Computed values

Q: What does DFT (r2SCAN) give for B1 Ba1 S4 Sc1 (P2_1/m, No. 11)?
A: The atomic volume is 21.1 Å³ per atom.

Measurements on B2 Eu1 S4 (P21/c) find a volume of 18.42 Å³/atom (diffraction).
Q: What does DFT (r2SCAN) give for B2 Eu1 S4 (P2_1/c, No. 14)?
A: The atomic volume is 18.6 Å³ per atom.